Computed values

Calculations on MgO₂Zn (No. 166) (-1.2% biaxial strain parallel to (0001)) with HSE06@PBE yield a computed band gap of 4.56 eV. Experiment gives MgO2Zn (alloy, P63mc) a band gap of 4.5 eV (film).
Calculations on 1T-hafnium(IV) selenide (No. 164) (-1.5% biaxial strain parallel to (0001)) with PBE+D3(BJ) yield a strain normal to the (0001) plane of 0.548 %.
Calculations on AlMo₆Pt (No. 200) (ε_[001] = -1%, uniaxial) with EAM (force field) yield a volume of 16.1 Å³ per atom.
With DFT (PBE), we obtain for SrCdF4 (R-3m) (at 12 GPa) a volume of 13.6 Å³ per atom.
Calculations on Sn2HgSeTe2 (P3m1) with PET-OMat-S (machine-learned potential) yield a formation energy of -0.23 eV per atom.
Calculations on SnCdHgSe3 (P3m1) with DFT-LDA (remark: doubtful: the gap is so narrow that the bands may be inverted) yield a hole mass (harmonic mean over directions) of 0.497 m_e.
With DFT (PBE), we obtain for In₂LaN₆Sc₂Y (No. 5) (at p = 2 GPa) a volume of 13.6 Å³ per atom.
Calculations on w-boron nitride (No. 186) (+1.6% biaxial strain parallel to (112̄0)) with DFT (PBEsol) yield a volume of 6.1 Å³ per atom. As measured, unstrained BN (F-43m) has a volume of 5.91 Å³/atom (diffraction).
With DFT-LDA, we obtain for SrH₂ (strontium dihydride) (No. 136) a volume of 18.6 Å³ per atom. In the lab, SrH2 (Pnma) shows a volume of 14.93 Å³/atom (293 K, diffraction).
With PET-MAD-S 1.6 (machine-learned potential), we obtain for IPPd₈ (No. 81) (ε_[110] = +1%, uniaxial) an energy relative to the unstrained cell of 0.534 meV/atom and a uniaxial stress, positive in tension of 1.084 GPa.
Calculations on O₁₂TeW₃ (No. 47) with r2SCAN meta-GGA yield a computed smallest direct gap of 1.501 eV.
Calculations on Sc2SiGeO7 (Cm) with DFT (PBEsol) yield a volume of 11.9 Å³ per atom.